Hf2MoN in Immm was studied in HSE06 (remark: doubtful: it includes the strain energy of another functional's geometry), where its heat of formation equals -0.63 eV/atom. Within HSE06, Al₂GaInSb₄ in #82 is found to have a heat of formation of -0.26 eV/atom. Pb2AlNbO6 in Fm-3m was studied in r²SCAN, where its heat of formation equals -2.36 eV/atom. MgSbSeSI in #12 was studied in r²SCAN+SOC, where its heat of formation equals -0.88 eV/atom. Within GGA-PBEsol, GaAgCd₂Te₄ in #121 is found to have a heat of formation of -0.30 eV/atom. Within HSE06, magnesium fluorosilicate in #148 is found to have a heat of formation of -3.50 eV/atom. HfZrGe₂Sb₂ in #99 was studied in GGA-PBEsol, where its heat of formation equals -0.62 eV/atom. CuAlWNb in #25 was studied in HSE06 (remark: doubtful: it includes the strain energy of another functional's geometry), where its heat of formation equals 0.09 eV/atom. Ca7Be in P-6m2 was studied in mBEEF (remark: doubtful: it includes the strain energy of another functional's geometry), where its heat of formation equals 0.30 eV/atom. Within r²SCAN, InCsI₂ in #15 is found to have a heat of formation of -1.25 eV/atom. Cu₃Ca₂Sb in #166 was studied in r²SCAN+D3(BJ), where its heat of formation equals -0.27 eV/atom. Within r²SCAN, Mg2PtO4 in Cmmm is found to have a heat of formation of -2.03 eV/atom. Within r²SCAN, Ru2PtPd in P4/mmm is found to have a heat of formation of 0.19 eV/atom. hexagonal Ge2Bi2Te5 in P-3m1 was studied in HSE06 (remark: doubtful: it includes the strain energy of another functional's geometry), where its heat of formation equals -0.15 eV/atom. Experiment gives it a formation enthalpy of -210 kJ/mol (powder, 298 K, EMF of concentration cells). Ge₂SSe₂Te in #156 was studied in rev-vdW-DF2, where its heat of formation equals -0.14 eV/atom. Within HSE06, Cd4MgSe4Te in Imm2 is found to have a heat of formation of -0.83 eV/atom. FeB2 in Pmmn was studied in RPA@PBEsol (remark: doubtful: it includes the strain energy of another functional's geometry), where its heat of formation equals -0.18 eV/atom. Within r²SCAN, CdSr₂O₃ in #139 is found to have a heat of formation of -2.41 eV/atom. Sn₂TiZr₂Hf₃ in #69 was studied in GAM, where its heat of formation equals -0.28 eV/atom. AgBa₂O₃ in #71 was studied in GGA-PBEsol, where its heat of formation equals -1.93 eV/atom. Hf4PtCu in P4/mmm was studied in GGA-PBEsol, where its heat of formation equals -0.44 eV/atom. Within rVV10, TeOBr₂ in #29 is found to have a heat of formation of -0.76 eV/atom. Within rev-vdW-DF2, SnSSe in Pmn21 (remark: doubtful: it includes the strain energy of another functional's geometry) is found to have a heat of formation of -0.44 eV/atom. Within r²SCAN+rVV10, AgPdY₂ in #225 is found to have a heat of formation of -0.60 eV/atom. LuY₂La₃Se₃S₃ in #8 was studied in HSE06, where its heat of formation equals -2.17 eV/atom. Within GGA-PBEsol, Zn₃La₂ in #164 is found to have a heat of formation of -0.17 eV/atom. Within SOGGA, AgLaSrSSe₂ in #63 (remark: doubtful: it includes the strain energy of another functional's geometry) is found to have a heat of formation of -1.56 eV/atom. W₂Ti₂C₃ in #44 was studied in r²SCAN, where its heat of formation equals -0.53 eV/atom. rubidium silver bismuth chloride in #225 was studied in PET-OMAD-S (machine-learned potential), where its heat of formation equals -1.33 eV/atom. Within GGA-PBEsol, Co₃V₂ in #139 is found to have a heat of formation of -0.12 eV/atom. InPt₆Si in #123 was studied in r²SCAN, where its heat of formation equals -0.40 eV/atom. Within GGA-PBEsol, Ga₂AlLaO₆ in #148 is found to have a heat of formation of -2.59 eV/atom.